{"formula": "AgZnNi2F8", "sg": "C2/m", "xc": "r²SCAN+U", "volume [Å³ per atom]": 12.1}
{"formula": "MgPd4Zn8", "sg": "I4/mmm", "xc": "r²SCAN", "volume [Å³ per atom]": 15.4}
{"formula": "IrMnNbRu", "sg": "F-43m", "xc": "r²SCAN", "volume [Å³ per atom]": 15.1}
{"formula": "AgPdSbS3", "sg": "P212121", "xc": "r²SCAN", "volume [Å³ per atom]": 22.6}
{"formula": "CrPt14Rh", "sg": "P4/mmm", "xc": "r²SCAN", "volume [Å³ per atom]": 15.1}
{"formula": "P2SiSr", "sg": "C2/c", "xc": "r²SCAN", "volume [Å³ per atom]": 23.0}
{"formula": "CoCuGaO4", "sg": "Imma", "xc": "r²SCAN+U", "volume [Å³ per atom]": 10.2}
{"formula": "AuBa2Te3", "sg": "Cmcm", "xc": "r²SCAN+rVV10", "volume [Å³ per atom]": 36.1}
{"formula": "Mn4CoZnN2", "sg": "P-6m2", "xc": "r²SCAN", "volume [Å³ per atom]": 11.3}
{"formula": "Er4Ge4InNi2", "sg": "C2/m", "xc": "r²SCAN", "volume [Å³ per atom]": 19.2, "observed": "volume 19.34 Å³/atom (293 K, diffraction)"}
{"formula": "BrCs2O2", "sg": "C2/m", "xc": "r²SCAN+rVV10", "volume [Å³ per atom]": 32.6}
{"formula": "LaBr2F", "sg": "P63/mmc", "xc": "r²SCAN+rVV10", "volume [Å³ per atom]": 26.7}